DFT results

[r²SCAN] rhombohedral Ag3KS2 (R-3m): density ρ = 5.089 g cm⁻³, nearest-neighbor distance averaged over all atoms = 2.718 angstrom, a = 4.345 angstrom, lattice parameter c = 25.55 angstrom, mean distance between the Ag site and its first-shell neighbors = 2.755 angstrom
[r²SCAN] tetragonal Zn2GdSiGe (I4mm): mean density of states in a window of roughly ±0.4 eV centred on EF = 0.332 states/eV per atom, spin polarisation of the electronic states near the Fermi level = -9.83 %, maximum local spin moment = 6.814 μB
[PET-OMAD-S (machine-learned potential)] trigonal AlInAs2 (P3m1), under biaxial strain of -2% in the (11-20) plane: lowest q = 0 optical phonon frequency ν_opt (minus sign if imaginary) = 45.84 cm⁻¹
[GGA-PBEsol] rhombohedral Co8Mn4Ge3Si (R-3m): mean atomic volume = 11.2 Å³/atom
[PET-OMat-S (machine-learned potential)] orthorhombic AlCuAgPt (Pmmm): lowest q = 0 optical phonon frequency ν_opt (minus sign if imaginary) = 80.05 cm⁻¹
[TM] tetragonal AlPu (P4/mmm): mean density of states in a window of roughly ±0.4 eV centred on EF = 1.826 states/eV per atom, spin polarisation of the electronic states near the Fermi level = 62.93 %, maximum local spin moment = 5.295 μB
[rev-vdW-DF2] rhombohedral CAl4Cl6O (R3m): electron effective mass m* = 1.47 m_e
[HISS] orthorhombic InCuTe2 (Pmn2_1): calculated energy band gap = 0.73 eV [lab value: InCuTe2 (chalcopyrite, I-42d): band gap 0.95 eV (298 K)]
[HSE06+D3] CO2-III (Cmce), +2.25% biaxial strain in the (010) plane, other dimensions held: nearest-neighbor distance averaged over all atoms = 1.162 angstrom, shortest C–X distance (X in the first shell) = 1.162 angstrom, longest C bond length in the first coordination shell = 1.162 angstrom
[MACE-MPA-0 (machine-learned potential)] Mg4SnSe5 (R-3m): ΔEf = -1.06 eV atom⁻¹
[HSE] TiNb11 (Cmmm), -2% uniaxial strain along [100]: mean atomic volume = 17.7 Å³/atom
[GGA-PBE] Fe2NiP (I-4): mean atomic volume = 11.0 Å³/atom
[PET-OMAD-S (machine-learned potential)] ZnGeAs2 (Pmm2): energy relative to the I-42d ordering = 18.06 meV atom⁻¹
[r²SCAN] monoclinic Cu6Ni (C2/m), uniaxial strain ε = +0.75% along [010]: mean atomic volume = 11.3 Å³/atom
[GGA-PBEsol] cubic Fe4ReV (F-43m), under biaxial strain of -2% in the (001) plane: calculated energy band gap = 0.00 eV
[WC] CsY2TlTe4 (P-6m2): ΔEf = -1.29 eV atom⁻¹
[AM05] tetragonal RhRb3O4 (I4/mmm), lattice fixed to that of Cs3RhO4: magnetization M = 0.25 μ_B/atom
[GGA-PBEsol] β-Pu2O3: a = 3.723 angstrom, lattice parameter c = 5.834 angstrom, density ρ = 12.71 g cm⁻³, nearest-neighbor distance averaged over all atoms = 2.318 angstrom, shortest O–X distance (X in the first shell) = 2.255 angstrom, longest O bond length in the first coordination shell = 2.570 angstrom [lab value: a = 3.841, c = 5.958 Å (β, hexagonal), density 11.47 g/cm³ (β, theoretical (X-ray) density)]
[M06-SX] monoclinic AuPTe (Cm), uniaxial strain ε = +2.4% along [010] (remark: doubtful): average Fermi velocity = 8.058 10⁵ m/s
[HSE] KZnAs (P63/mmc), on the lattice of RbZnAs: calculated smallest valence-to-conduction band gap at the same k-point = 0.801 eV, reciprocal of the direction-averaged inverse hole effective mass = 0.140 m_e
[r2SCAN+D3(BJ)] monoclinic C2H4O2SSe (Pc), at 1.5 gigapascals: electron effective mass m* = 0.92 m_e
[BEEF-vdW] trigonal TaZrTiSe6 (P3m1): ΔEf = -1.04 eV atom⁻¹
[SOGGA11-X] orthorhombic SbNS2Cl6 (Immm): calculated smallest valence-to-conduction band gap at the same k-point = 4.780 eV
[LAK] Cd3ZnSSe3 (P3m1), +1.5% uniaxial strain along [1-100]: calculated smallest valence-to-conduction band gap at the same k-point = 1.362 eV
[r²SCAN] orthorhombic ZnCd2Mg2Te5 (Imm2): strong-absorption onset (α = 10 μm⁻¹) = 2.863 eV, reflectance (589 nm) = 24.48 %, index of refraction at 589 nm = 2.956, k (589 nm) = 0.078, index of refraction at 193 nm = 1.844, k (193 nm) = 2.267
[HSE06+D3] rhombohedral SiAsH6F (R3m): calculated energy band gap = 5.96 eV
[HSE] tetragonal ZnPtHfMg (P4_2/mmc): lowest q = 0 optical phonon frequency ν_opt (minus sign if imaginary) = 24.29 cm⁻¹
[rVV10] monoclinic C8H7AsO2 (P2_1): G_Hill = 1.80 GPa, aggregate Young's modulus Y (VRH) = 5.11 GPa, Poisson's ratio νH in the Hill approximation = 0.419
[r2SCAN+D3(BJ)] tetragonal Se (P4_2/mnm) (remark: doubtful: the k-mesh, or the interpolation on it, may be too coarse): mean atomic volume = 26.7 Å³/atom [lab value: Se (P21/c): volume 29.25 Å³/atom (150 K, diffraction)]
[SevenNet-0 (machine-learned potential)] orthorhombic AgNiBa4O8 (Cmmm): mean atomic volume = 16.2 Å³/atom
[M11-L] tetragonal CdZnRb2As2 (P-4m2): calculated smallest valence-to-conduction band gap at the same k-point = 0.510 eV
[revTPSS] tetragonal WK4O5 (I4) (remark: doubtful: it includes the strain energy of another functional's geometry): ΔEf = -1.86 eV atom⁻¹